compound; symmetry; case; theory; result; measured
RbGeI3; Pm-3m; -; GGA-PBE; "a 5.984 Å; mass per unit volume 4.176 g/cm^3; avg. NN distance r_NN 3.240 Å; shortest center-to-vertex distance in the Ge coordination polyhedron 2.992 Å; longest Ge bond length in the first coordination shell 2.992 Å"; a = 5.994 Å (diffraction)
PbZnBiCl; P-6m2, #187; +2% biaxial strain parallel to (0001); rev-vdW-DF2; "a 3.587 Å; cell length c 20.58 Å; mass per unit volume 7.489 g/cm^3; avg. NN distance r_NN 2.872 Å; shortest center-to-vertex distance in the Zn coordination polyhedron 2.336 Å; longest Zn bond length in the first coordination shell 2.464 Å"; -
Ag3Cu3Sn2; Pmm2, #25; -; DFT-LDA; "a 4.469 Å; lattice constant b 5.714 Å; cell length c 4.891 Å; mass per unit volume 9.994 g/cm^3; avg. NN distance r_NN 2.702 Å; shortest center-to-vertex distance in the Cu coordination polyhedron 2.660 Å"; -
GaAlAsSb; R3m, #160; -; GGA-PBEsol; "a 4.172 Å; cell length c 20.50 Å; mass per unit volume 4.732 g/cm^3; avg. NN distance r_NN 2.508 Å"; -